Formula; Space group; Case; Functional; Formation energy [eV/atom]; measured
alpha-NaVO3; C2/c; -; DFT-r2SCAN; -2.50; formation enthalpy -1145 kJ/mol (monoclinic, 298 K)
AgCs2H4Na; I-4; -; DFT-r2SCAN; -0.18; -
Rb2Pt3CdTl4; P6/mmm; -; DFT-r2SCAN; -0.25; -
N5Ta4; I4/m; -; r2SCAN+rVV10; -1.34; -
C3MoW2; P63/mmc; -; DFT-r2SCAN; -0.08; -
CuZnTe2; I-42d; -; DFT-PBE; -0.22; -
InPt2Zr2; P4/mbm; -; DFT-r2SCAN; -1.05; -
P3PrZn3; P63/mmc; -; DFT-r2SCAN; -0.72; -
CdI2-type magnesium iodide; -; -; HSE06+D3; -1.22; formation enthalpy -364 kJ/mol (298 K)
GeNiSiY; Cmcm; -; DFT-r2SCAN; -0.84; -
sodium sulfate-V; -; -; DFT-r2SCAN; -1.97; formation enthalpy -1387.1 kJ/mol (orthorhombic, 298 K)
CaCuP; P63/mmc; -; r2SCAN+rVV10; -1.00; -
AsDyS2Th; Pnma; no spin; DFT-r2SCAN; -2.00; -
CaRhSi; P21/c; -; DFT-r2SCAN; -0.85; -
F7Ga2Na; Imma; -; DFT-r2SCAN; -2.93; -
CaC2-type barium peroxide; -; -; r2SCAN+rVV10; -2.17; formation enthalpy -634.2 kJ/mol (298 K, Kubaschewski thermochemical tables)
Ag3Cl6Rh; P21/c; -; DFT-r2SCAN; -0.72; -
BrFeY; P-3m1; -; r2SCAN+rVV10; -0.94; -
LuCuAs2; P4/nmm; -; DFT-r2SCAN; -0.85; -
ordered Zr0.5Ti0.5Co; Fm-3m; -; DFT-r2SCAN; -0.32; -
ordered K0.5Li0.5BiO3; R3; -; HSE06+D3; -1.12; -
NdAuO2; P63/mmc; -; DFT-r2SCAN; -2.30; -
Rb7Al3O8; I-4m2; -; DFT-r2SCAN; -1.95; -
Ga4Ta; Im-3m; -; DFT-r2SCAN; 0.03; -